Simulation summary

crystal & space group & theory & volume per atom [A^3/atom] & experiment \\
\hline
NiPd$_2$ & #12 & r2SCAN meta-GGA & 13.8 & - \\
LaY$_2$Ga$_4$ & #71 & r2SCAN meta-GGA & 23.9 & - \\
LiCaSi2 & Pnma & r2SCAN meta-GGA & 20.1 & volume = 20.26 Å³/atom (diffraction) \\
Mo$_2$Be$_3$B$_2$ & #12 & r2SCAN meta-GGA & 9.3 & - \\
BaYAu & #129 & r2SCAN meta-GGA & 33.8 & - \\
FeIF3 & P21/c & r²SCAN+U & 21.5 & - \\
NiIr4 & I4/m & r2SCAN meta-GGA & 13.6 & - \\
Cs$_2$CuCmCl$_6$ & #225 & r²SCAN+rVV10 & 28.3 & - \\
V6CrFe2 & P-3m1 & r2SCAN meta-GGA & 12.6 & - \\
Cu$_{12}$Ga$_3$Al & #123 & r2SCAN meta-GGA & 12.1 & - \\
UAs$_2$ & #62 & r2SCAN meta-GGA & 22.2 & UAs2 (P4/nmm): volume = 21.15 Å³/atom (diffraction) \\
LiPm$_2$IrO$_6$ & #14 & r2SCAN meta-GGA & 11.9 & - \\